orthorhombic Nb3TaO8 (Cmmm, orthorhombic), same cell size and shape as Nb3VO8
functional: DFT (PBEsol)
electronic density of states near the Fermi level (within about 0.4 eV): 0.482 states/eV per atom

monoclinic Co2NiNb2O8 (C2/c, monoclinic)
functional: PBE+U
net magnetic moment μ: 0.6 Bohr magnetons per atom

CoAl (R-3m)
functional: rev-vdW-DF2
V/N: 12 Å³/atom

orthorhombic NaCuH2S2 (Pccm, orthorhombic)
functional: DFT (PBE)
formation energy: -0.4 eV/atom

tetragonal ZrTiCo2P2 (P-4m2, tetragonal)
functional: DFT (PBEsol)
frequency of the lowest Γ-point optical mode (negative values denote imaginary frequencies): 166.8 cm^-1
relative permittivity εr (electronic contribution, averaged over directions): 18.07
long-wavelength refractive index n∞ averaged over polarisation directions: 4.251

cubic NaSrIn3P4 (P-43m, cubic)
functional: PBE+D4
V/N: 28 Å³/atom

orthorhombic CsCuO (Cmcm, orthorhombic)
functional: DFT (PBE)
remark: doubtful: it includes the strain energy of another functional's geometry
formation energy: -0.9 eV/atom

hexagonal Cr6BSnSi (P-6, hexagonal)
functional: PET-OMat-S (machine-learned potential)
V/N: 12 Å³/atom

monoclinic TaNbO5 (C2/m, monoclinic), +2% uniaxial deformation along [010]
functional: PET-OMat-S (machine-learned potential)
E_strained − E_unstrained: 10.79 meV/atom
uniaxial stress (tension positive): 11.82 GPa

cubic K3MoF6 (Fm-3m, cubic), at 10 GPa
functional: DFT (PBEsol)
remark: doubtful
largest single-site spin moment (m_max): 1.535 μ_B

trigonal MgZn7S6Se2 (P3m1, trigonal), -3% (0001) biaxial strain
functional: r²SCAN+rVV10
electron effective mass m*: 0.19 m₀

monoclinic CuGaW2O8 (C2/c, monoclinic)
functional: DFT (PBEsol)
formation energy: -1.9 eV/atom

cubic Mg4SnSiO8 (F-43m, cubic)
functional: SCAN
remark: doubtful
direction-averaged hole mass mh (harmonic mean): 3.485 m₀

cubic AlCu (Pm-3m, cubic)
functional: DFT (PBE)
remark: doubtful: it includes the strain energy of another functional's geometry
formation energy: -0.2 eV/atom
experiment: AlCu (C2/m): formation enthalpy -9.8 kcal/mol, or -0.212 eV/atom (298 K)

orthorhombic CoAgInSb (Pmn2_1, orthorhombic)
functional: PET-OMat-S (machine-learned potential)
V/N: 20 Å³/atom

trigonal HfNb2CN2 (P-3m1, trigonal), same cell size and shape as TiNb2CN2
functional: r2SCAN meta-GGA
electronic density of states near the Fermi level (within about 0.2 eV): 0.325 states/eV per atom

matlockite (PbFCl) (P4/nmm), -1% biaxial strain in the (100) plane
functional: DFT-LDA
calculated Eg: 3.1 eV
experiment: unstrained PbFCl (P4/nmm): band gap 5.2 eV (single crystal, reflection spectroscopy)

B2AlN3 (Cm)
functional: MACE-MPA-0 (machine-learned potential)
V/N: 7 Å³/atom

γ′-Pt3Al
functional: r2SCAN meta-GGA
remark: doubtful: it includes the strain energy of another functional's geometry
formation energy: -0.7 eV/atom
experiment: Pt3Al (P4/mbm): formation enthalpy -280 kJ/mol, or -0.7255 eV/atom (quoted from the de Boer 1988 and Pretorius 1991 compilations)

InGaS2 (P-3m1)
functional: PBEsol+D3
electron effective mass m*: 0.16 m₀

orthorhombic Ta3SbS10 (Pmm2, orthorhombic)
functional: SevenNet-l3i5 (machine-learned potential)
remark: doubtful: it relaxed to a cell whose proportions differ from the given one's by over 8%
formation energy: -0.5 eV/atom

Sn2ZrHfO6 (P4/mmm)
functional: DFT (PBE)
remark: doubtful
direction-averaged hole mass mh (harmonic mean): 0.415 m₀

rhombohedral Pb2ZrHfO6 (R3m, rhombohedral)
functional: r2SCAN meta-GGA
calculated Eg: 3.5 eV

trigonal AlGa2N3 (P-3m1, trigonal)
functional: DFT-LDA
calculated Eg: 1.7 eV
experiment: AlGa2N3 (alloy, P63mc): band gap 4.09 eV (film, photoluminescence peak)

CuInW2O8 (C2/c)
functional: DFT (PBEsol)
V/N: 12 Å³/atom
experiment: volume 11.68 Å³/atom (diffraction)

hexagonal-diamond Ge (P63/mmc)
functional: B3PW91
remark: doubtful: the step to a band edge, which was taken from another method's bands, may not hold here
calculated Eg: 0.0 eV

half-Heusler HfPdSn
functional: DFT (PBEsol)
V/N: 21 Å³/atom
experiment: volume 20.83 Å³/atom (diffraction)

trigonal LaLuO3 (P3m1, trigonal), +0.75% uniaxial deformation along [11-20]
functional: GW (G0W0 from PBE)
remark: doubtful: the k-points may have missed a band edge, or a crossing of bands
calculated Eg^dir: 5.411 eV
experiment: LaLuO3 (Pnma): optical gap 5.6 eV (at an unstated temperature, on a single crystal)

monoclinic NaCoZr2F11 (C2/m, monoclinic), +2% uniaxial deformation along [010]
functional: PET-OMat-S (machine-learned potential)
E_strained − E_unstrained: 2.125 meV/atom
uniaxial stress (tension positive): 2.257 GPa

GeZr2TiO8 (P-4m2)
functional: MACE-MPA-0 (machine-learned potential)
formation energy: -2.8 eV/atom

SnSSe, sheet
functional: rSCAN
calculated Eg: 1.3 eV

tetragonal Mn6AuGaC2 (P4/mmm, tetragonal), -0.5% (100) biaxial strain
functional: DFT (PBE)
V/N: 12 Å³/atom